[GGA-PBEsol] zirconium titanate (ZrTiO4) in No. 31, (100) face, film thickness 5.8 Å: mean nearest-neighbor separation = 1.837 Å, extent of the slab's atomic coordinates along the surface normal = 5.116 Å, shortest nearest-neighbor distance = 1.799 Å
[PBE+D3(BJ)] In2CTe in No. 160 (remark: doubtful: it includes the strain energy of another functional's geometry): ΔHf = 0.5 eV per atom
[MS2] thallium(I) arsenate (Tl3AsO4) in No. 173, tin on the arsenic site (Sn_As), substitution level 1/4: calculated width of the largest electronic gap close to EF = 2.465 eV, calculated HOMO-LUMO energy gap ΔEHL = 0.000 eV
[r²SCAN] WC-type molybdenum monocarbide: near-Fermi-level density of states (DOS, window half-width ≈ 0.2 eV) = 0.196 states/eV per atom, average band velocity magnitude at EF = 5.790 10⁵ m/s
[PET-OMAD-S (machine-learned potential)] NaPb3 in Pm-3m, (111) surface, 11.2 Å film: γ_surf = 0.3 J/m²
[GGA-PBEsol] YSc2InN4(100) in No. 119, film thickness 11.5 Å: mean nearest-neighbor separation = 2.216 Å, extent of the slab's atomic coordinates along the surface normal = 9.396 Å, shortest nearest-neighbor distance = 2.159 Å
[WC] LaThZn in No. 46: near-Fermi-level density of states (DOS, window half-width ≈ 0.4 eV) = 1.212 states/eV per atom
[HSE] HAlO2, neutral vacancy on the oxygen sublattice (V_O) (3-fold site) in a sheet, cell size N_atoms = 32: calculated width of the largest electronic gap close to EF = 5.909 eV, calculated HOMO-LUMO energy gap ΔEHL = 5.909 eV
[r²SCAN] SnGeSi4(010) in No. 44, 18.0-Å-thick slab passivated with hydrogen: valence band maximum below the vacuum level = 4.2 eV
[GGA-PBEsol] MgZnO2 in P3m1, neutral Zn vacancy, 36-atom cell, from the pure elements: formation enthalpy = 5.8 eV
[MACE-MPA-0 (machine-learned potential)] Mg6ZnCdS8 in No. 2: polycrystalline transverse sound velocity = 3.469 km s⁻¹, Debye characteristic temperature from elastic data = 437.7 K
[r²SCAN+rVV10] indium monoselenide (InSe) in No. 160, two-dimensional structure, 2 layers thick: calculated band gap Eg = 1.5 eV; vs measured: InSe (rhombohedral gamma, R3m): band gap = 1.34 eV (few layers, 12 nm, photoluminescence)
[GGA-PBEsol] nickeline (nickel arsenide) in No. 194: near-Fermi-level density of states (DOS, window half-width ≈ 0.2 eV) = 0.604 states/eV per atom
[PBEsol+U] LiLaTiO4(100) in No. 129, film thickness 3.8 Å: E_vac − E_CBM = 2.0 eV
[GGA-PBEsol] Ga5PAs4 in R3m, (11-20) surface, 6.0 Å film: E_vac − E_CBM = 4.9 eV
[PET-OMat-S (machine-learned potential)] Al3Co in Pm-3m: polycrystalline transverse sound velocity = 3.805 km s⁻¹, Debye characteristic temperature from elastic data = 530.2 K
[r²SCAN] SrAuSi3 in No. 107, arsenic on the silicon site (As_Si) (5-fold site), substitution level 1/15: near-Fermi-level density of states (DOS, window half-width ≈ 0.4 eV) = 0.247 states/eV per atom
[DFT-LDA] 1T-platinum diselenide in No. 164, chlorine on the selenium site (Cl_Se), substitution level 1/18: near-Fermi-level density of states (DOS, window half-width ≈ 0.4 eV) = 0.318 states/eV per atom
[WC] Cd2Zn4S5Se in No. 156, silver on the cadmium site (Ag_Cd) (next to 1 S and 3 Se), substitution level 1/6: calculated width of the largest electronic gap close to EF = 0.722 eV, calculated HOMO-LUMO energy gap ΔEHL = 0.000 eV
[GGA-PBE] Co3Ge2 in No. 187: near-Fermi-level density of states (DOS, window half-width ≈ 0.4 eV) = 1.049 states/eV per atom, spin polarization ratio near the Fermi energy = -42.02 %, largest local spin magnetic moment μ_spin = 0.912 μB
[GGA-PBE] TiTaC2 in P4/mmm, (110) surface, 8.8 Å film: calculated band gap Eg = 0.0 eV
[PBE0] AlInGa2Zn2O8 in No. 12: calculated band gap Eg = 4.7 eV
[GGA-PBEsol] rhodium metal (Rh): near-Fermi-level density of states (DOS, window half-width ≈ 0.4 eV) = 1.332 states/eV per atom
[vdW-DF-C09] Bi2Te3 in R-3m, sheet, 1 layer: cleavage energy Ecl = 0.4 J/m²
[PBE+D3(BJ)] Hf2ZrS6 in No. 12, two-dimensional structure, 2 layers thick: cleavage energy Ecl = 0.4 J/m²
[GGA-PBEsol] HfZrTiN3 in No. 44, neutral titanium-on-zirconium antisite (Ti_Zr), 30-atom host supercell, chemical potentials taken from the elemental phases: formation enthalpy = 0.1 eV
[PBE0@PBE] Cd2ZnSeTe2(010) in No. 44, film thickness 8.7 Å: E_vac − E_CBM = 3.3 eV
[r²SCAN] AlNbCo6 in No. 123, neutral aluminum-on-niobium antisite (Al_Nb), cell size N_atoms = 32: near-Fermi-level density of states (DOS, window half-width ≈ 0.4 eV) = 0.845 states/eV per atom, spin polarization ratio near the Fermi energy = -73.25 %, M_tot per cell = 25.47 μB, largest local spin magnetic moment μ_spin = 1.546 μB
[GGA-PBEsol] chalcopyrite copper gallium selenide in No. 122, lead on the copper site (Pb_Cu), (001)-oriented, in-plane biaxial strain of -1.6%, 1 of 8 sites doped: ⟨d⟩ from the doped site to its 4 NNs = 2.868 Å, volume change per atom = 3.120 %
[GGA-PBE] scandium aluminate (ScAlO3) in No. 161: ΔHf = -3.2 eV per atom
[GGA-PBEsol] HgZn3S4 in No. 156: unit-cell parameter a = 3.858 Å, lattice constant c = 12.83 Å, density ρ = 5.272 g cm⁻³, mean nearest-neighbor separation = 2.344 Å, shortest nearest-neighbor distance = 2.309 Å
[DFT-LDA] Bi4AsTe4Cl in No. 12, two-dimensional structure, 1L: valence band maximum below the vacuum level = 5.1 eV